Simulation summary

Ti2VO5 [C2/c] by r2SCAN+U -> max. atomic moment 2.02 Bohr magnetons, Js 0.00 T, ferromagnetic stabilization energy relative to the lowest competing magnetic order -4 meV per magnetic atom
Tl2Cu2GeSe4 [Fmm2] by r2SCAN+rVV10 -> G 18 GPa, Young modulus 47 GPa
(1 1 2) Cr8LuO48Te8Y7 surface [P-1, triclinic] by r2SCAN+U (remark: may be polar) -> surface energy σ 1.4 J/m^2
AgZr2 [I4/mmm, tetragonal] by r2SCAN+rVV10 -> mean atomic volume 21 Å³/atom [measured: volume = 21.08 Å³/atom (diffraction)]
CaCrLaO6Ti [Pc, monoclinic] by r2SCAN+U -> max. atomic moment 2.37 Bohr magnetons, Js 0.00 T, ferromagnetic stabilization energy relative to the lowest competing magnetic order -11 meV per magnetic atom
orthorhombic GdMnO3 by r2SCAN+U+rVV10 -> minimum interband spacing to the next-higher band over near-edge electron states 0.72 eV, electron effective mass in the lightest direction 0.60 m0, electron effective mass in the heaviest direction 6.00 m0, abs(Ec↑ − Ec↓) 1.91 eV, interband spacing to the next-higher band at the electron band edge 1.36 eV, minimum splitting between the top two valence bands near the VBM 0.57 eV
Mg2SSe2Zn [Cmc21, orthorhombic] by G0W0 from r2SCAN (with r2SCAN's spin-orbit coupling added) -> calculated minimum direct band gap (G0W0+SOC) 4.24 eV, calculated direct QP gap minus fundamental QP gap (G_0W_0, SOC included) 0.00 eV
(1 1 0) half-Heusler AgMgSb surface, slab: large by RPBE -> DFT-RPBE adsorption energy E_ads of H 0.213 eV
ramsdellite-type O2Ti by r2SCAN+rVV10 -> heat of formation -3.3 eV/atom [measured: O2Ti (rutile, P42/mnm): formation enthalpy = -945 kJ/mol (298 K)]
NPbSc3 [Pm-3m, cubic] by r2SCAN+rVV10 -> G 79 GPa, Young modulus 193 GPa
F2Mn3O4Si [Pnma, orthorhombic] by r2SCANh -> electronic band gap (r2SCANh hybrid meta-GGA) 3.61 eV, Eg,dir − Eg (r2SCANh) 0.00 eV
GdHg5 [Cmmm, orthorhombic] by r²SCAN -> G 13 GPa, Young modulus 36 GPa